compound, space group, system, theory, remark, result, measured
RuGe2, "Pnnm, orthorhombic", -, r2SCAN+rVV10, -, enthalpy of formation -0.05 eV per atom, -
Fr2AgGaF6, "Fm-3m, cubic", +1.5% biaxial strain in the (111) plane, optB86b-vdW, -, volume per atom 17.9 Å3/atom, -
lead(II) telluride, "P63/mmc, hexagonal", +0.8% uniaxial strain along [11-20], r²SCAN, -, volume per atom 35.5 Å3/atom, unstrained PbTe (Fm-3m): volume 33.73 Å³/atom (diffraction)
Ca2MgN2, "Cc, monoclinic", -, r2SCAN+D4, -, ⟨ε∞⟩ 5.968; directionally averaged long-wavelength refractive index 2.443, -
AlB2-type magnesium diboride, -, -, GGA-PBEsol, -, density of states within about 0.4 eV of the Fermi energy 0.227 states/eV per atom; intraband plasma frequency ωp (isotropic average) 7.127 eV; Drude ħω_p (ab-plane component) 7.271 eV; intraband plasma frequency ωp (E ∥ c) 6.827 eV; mean ρ0 × λ over crystal directions 8.937 10⁻¹⁶ Ω m²; basal-plane ρλ 8.293 10⁻¹⁶ Ω m², "plasma energy 6.3 eV (roughly, along c, from the spectral weight below 1.7 eV, at room temperature, by ellipsometry and reflectivity, on a single crystal), plasma energy 6.3 eV (in the basal plane, 295 K, ellipsometry and reflectivity)"
β-beryllia, -, +2.4% biaxial strain in the (001) plane, r²SCAN, -, a-axis lattice constant 4.723 Å; c 2.659 Å; D_calc 2.801 g/cm^3; mean NN distance 1.624 Å; min. O–1NN distance 1.624 Å; maximum first-shell bond length around oxygen 1.703 Å, "unstrained BeO (rutile, P42/mnm): density 2.69 g/cm³ (high-temperature form, above about 2050 C); unstrained BeO (β, P42/mnm): a = 4.75, c = 2.74 Å (high-temperature phase, prepared at 2100 C, X-ray diffraction)"
ZnMoO4, P2/c, +1.5% uniaxial strain along [001], GGA-PBEsol, -, volume per atom 10.9 Å3/atom, unstrained ZnMoO4 (P-1): volume 14.27 Å³/atom (diffraction)
La3O4Br, P4/mmm, -, GGA-PBEsol, -, Hill-averaged shear modulus GH 18.69 GPa; VRH Young's modulus 50.50 GPa; elastic stiffness coefficient c11 148.8 GPa; elastic stiffness coefficient c12 50.75 GPa; elastic stiffness coefficient c13 22.02 GPa, -
NiC2N2Se2, "C2/m, monoclinic", -, r2SCANh, -, maximum site-projected spin moment 1.535 μB, -
WHfS4, "P-6m2, hexagonal", -, r2SCAN+D3(BJ), without LO-TO splitting, maximum zone-center phonon frequency (no LO-TO splitting) 417 1/cm, -
La3Tl3Se2STe3, "Cm, monoclinic", -, r²SCAN, -, D_calc 6.367 g/cm^3; mean NN distance 3.120 Å; a-axis lattice constant 7.830 Å; b 13.56 Å; c 8.295 Å; lattice angle β of the conventional cell 108.4 °, -
NbTiMo2Si4, "Pm, monoclinic", -, rev-vdW-DF2, doubtful: it includes the strain energy of another functional's geometry, enthalpy of formation -0.39 eV per atom, -
MgCdSnS3, "P3m1, trigonal", -0.5% biaxial strain in the (11-20) plane, r²SCAN, without LO-TO splitting, maximum zone-center phonon frequency (no LO-TO splitting) 299 1/cm, -
SrCaC2O6, "R-3, rhombohedral", -, GGA-PBEsol, -, conduction-band effective mass 1.62 m₀, -
elpasolite cesium silver bismuth chloride, -, -, GGA-PBEsol, -, ⟨ε∞⟩ 4.462; directionally averaged long-wavelength refractive index 2.112; extraordinary minus ordinary refractive index 0.000, -
CdZn3Se3Te, "Pmm2, orthorhombic", +1.2% uniaxial strain along [010], PET-OMat-S (machine-learned potential), -, volume per atom 26.7 Å3/atom, -